DFT results

## La2Cd9Bi8 (Pm)
DFT-r2SCAN results
formation energy: -0.23 eV per atom

## BaNiO5Pr2 (Immm)
DFT-r2SCAN results
cell volume per atom: 15.1 A^3/atom
experiment: volume 14.85 Å³/atom (diffraction)

## Al2CsF8Rb (P4/mmm)
DFT-r2SCAN results
magnetization M: 0.00 Bohr magnetons per atom

## purple gold (I4/mcm)
DFT-r2SCAN results
ρ: 8.04 g/cm^3
ΔE vs. competing phases: 308 meV atom⁻¹
cohesive energy: 3.71 eV per atom
density of states at the Fermi level: 0.33 per eV per atom
experiment: AuAl2 (C1, Fm-3m): density 7.5 g/cm³

## NiO2Rb (C2/m)
DFT-r2SCAN results
VB-edge O(p) orbital fraction: 56 %

## Cs2KP (F-43m)
a fit to the RPA's screening (on r2SCAN's bands) results
screening wavenumber: 1.12 Å⁻¹

## ilmenite-type manganese metagermanate (R-3)
r2SCAN+rVV10 results
calculated band-gap energy: 2.03 eV

## Co4Mn5S8Cl2 (P-4m2)
r2SCAN+rVV10 results
max. atomic moment: 4.13 μ_B
magnetization: 0.00 T
energy of the lowest non-ferromagnetic order relative to the ferromagnetic state: -208.7 meV per magnetic atom

## Ni3C14Te6 (P-3)
r2SCAN+rVV10 results
ρ: 5.06 g/cm^3
ΔE vs. competing phases: 38 meV atom⁻¹
cohesive energy: 6.04 eV per atom
density of states at the Fermi level: 0.21 per eV per atom

## Li4O6TcTi (C2/m)
DFT-r2SCAN results
calculated direct band gap: 1.25 eV

## CsF6FeZn (Imma)
r2SCAN+U results
magnetization M: 0.00 Bohr magnetons per atom

## CuKTe2Zn (I-4m2)
a Pourbaix diagram (r2SCAN, with tabulated energies of ions and oxides) results
worst-case fractional loss of atoms except O and H by dissolution or volatilisation at pH 7 for potentials from −0.7 to 0.7 V: 80 %
Pilling–Bedworth ratio for the O-containing solids formed at the material's least stable point from −0.7 to 0.7 V at pH 7: 0.2
maximum aqueous decomposition free energy ΔG_pbx between −0.7 and 0.7 V at pH 7: 0.91 eV per atom